Simulation summary

Within mBJ, Cd₃S₂Se (I4̄m2) is found to have a hole mass (harmonic mean over directions) of 0.515 m_e.
Within PET-OMAD-S (machine-learned potential), zinc-blende GaSb (F-43m) is found to have a volume of 28.5 Å³/atom.
Within PBEsol, BaFCl (P4/nmm) (on the lattice of SrFCl) is found to have a calculated smallest direct gap of 4.744 eV.
2H-MoSSe (P6₃mc) (+1% biaxial strain in the (0001) plane) was studied in rev-vdW-DF2, where its strain normal to the (0001) plane equals -0.421 %.
Within PBEsol, Cs2NaInF6 (Fm-3m) (remark: without LO-TO splitting) is found to have a highest zone-center phonon of 474 cm-1.
beta-cristobalite silica (I4̄2d) (-1.5% biaxial strain in the (001) plane) was studied in r2SCAN, where its calculated smallest direct gap equals 6.609 eV. As measured, unstrained SiO2 (P42/mnm) has an optical gap of 8.75 eV (single crystal, 290 K, optical absorption threshold).
Within r2SCAN, half-Heusler ZrCoBi is found to have a volume of 19.7 Å³/atom.
rock-salt sodium fluoride (Fm3̄m) was studied in PBE, where its longitudinal speed of sound in a polycrystal equals 5.655 km/s, its transverse speed of sound in a polycrystal equals 3.343 km/s and its elastic Debye temperature equals 469.5 K. In the lab, NaF (Fm-3m) shows a longitudinal speed of sound of 5.66 km/s (rock salt, polycrystal), a transverse speed of sound of 3.34 km/s (rock salt, polycrystal) and a Debye temperature of 473 K (298 K, from elastic constants).
Within optB88-vdW, HgBe₂P₂ (P3̄m1) is found to have a volume of 16.1 Å³/atom.
ordered Cd₀.₅Zn₀.₅S (P4̄m2) was studied in PBE, where its formation energy equals -0.72 eV/atom.
Within PET-OMAD-S (machine-learned potential), AlB2-type tantalum diboride is found to have a bulk modulus of 268 GPa. In experiments on it, the bulk modulus is 336.3 GPa (AlB2-type hexagonal, powder, equation of state from high-pressure X-ray diffraction).
Within PET-OMAD-S (machine-learned potential), chalcopyrite ZnSnAs2 (I-42d) (remark: without LO-TO splitting) is found to have a highest zone-center phonon of 240 cm-1.
Within PET-OMat-S (machine-learned potential), zinc-blende CdTe (F-43m) (+3% uniaxial strain along [001], other dimensions held) is found to have an energy relative to the unstrained cell of 4.545 meV/atom and a uniaxial stress, positive in tension of 1.313 GPa.
NbMo (Cmme) was studied in r2SCAN (remark: without LO-TO splitting), where its highest zone-center phonon equals 245 cm-1.
periclase (magnesium oxide) (+1% biaxial strain in the (110) plane) was studied in PBE0@PBE, where its calculated band gap equals 6.98 eV. Experiment gives unstrained MgO (Fm-3m) a band gap of 7.8 eV (direct).
Within PBEsol, B4 magnesium sulfide is found to have a volume of 22.5 Å³/atom. As measured, MgS (Fm-3m) has a volume of 17.61 Å³/atom (diffraction).
Within rev-vdW-DF2, WAlB (Cmcm) is found to have a volume of 11.6 Å³/atom.
Within WC, NiCu₂Al (F4̄3m) is found to have a volume of 11.6 Å³/atom.
Within PBEsol, ScAl3N4 (Pm-3m) is found to have a density of 4.116 g/cm³, a mean distance to the nearest neighbour of 2.093 Å, a lattice constant a of 4.187 Å, a mean distance from Sc to its 6 nearest neighbours of 2.093 Å and a mean distance from Al to its 6 nearest neighbours of 2.093 Å.
Within PW91, BaAu2 (P6/mmm) (+1% biaxial strain in the (10-10) plane) is found to have a density of states within about 0.2 eV of the Fermi level of 0.324 states/eV per atom, a mean Fermi velocity of 6.415 10⁵ m/s, a Drude plasma energy (mean over directions) of 4.262 eV, a resistivity times mean free path, ρλ (mean over directions) of 23.19 10⁻¹⁶ Ω m², an energy relative to the unstrained cell of 1.258 meV/atom and a mean in-plane stress, positive in tension of 0.703 GPa.
MoSi2-type TaNi₂ was studied in PET-OMAD-S (machine-learned potential), where its bulk modulus equals 214 GPa.
Within PBEsol, InAl₃Sb₂As₂ (P4̄m2) is found to have a hole mass (harmonic mean over directions) of 0.145 m_e, a shear modulus (Hill average) of 30.32 GPa, a Young's modulus (Hill average) of 77.51 GPa, an elastic constant C11 of 105.3 GPa and an elastic constant C12 of 25.66 GPa.
Within PBEsol, rock-salt lanthanum arsenide is found to have a volume of 28.5 Å³/atom. As measured, it has a volume of 29.09 Å³/atom (diffraction).
CaAl₂C₂ (P3̄m1) was studied in PBEsol (remark: without LO-TO splitting), where its highest zone-center phonon equals 594 cm-1.
3C-SiC (F-43m) was studied in RPBE, where its volume equals 10.7 Å³/atom. Experimentally, it has a volume of 10.35 Å³/atom (diffraction).
Within LDA, ordered In₀.₅Ga₀.₅N (P3m1) (-3% biaxial strain in the (0001) plane) is found to have an energy relative to the unstrained cell of 23.85 meV/atom and a mean in-plane stress, positive in tension of -10.08 GPa.
antifluorite K2Se (Fm-3m) was studied in PBEsol, where its shear modulus (Hill average) equals 8.83 GPa, its Young's modulus (Hill average) equals 22.77 GPa, its elastic constant C11 equals 31.43 GPa, its elastic constant C12 equals 11.34 GPa and its elastic constant C44 equals 8.10 GPa.
γ-TiAl (P4/mmm) (-2.4% uniaxial strain along [110]) was studied in EAM (force field), where its energy relative to the unstrained cell equals 3.583 meV/atom and its uniaxial stress, positive in tension equals -2.794 GPa.
Within r2SCAN, TiSiC₂ (P4̄m2) (remark: without LO-TO splitting) is found to have a highest zone-center phonon of 774 cm-1.
LaNi₂P₂ (I4/mmm) was studied in PBE, where its density of states within about 0.2 eV of the Fermi level equals 0.367 states/eV per atom.
Within PBEsol, B2 HfRu (Pm3̄m) is found to have a resistivity at 300 K of 5.6 μΩ cm.
Within r2SCAN, Al4P3As (P-4m2) is found to have an electron effective mass of 0.31 m_e.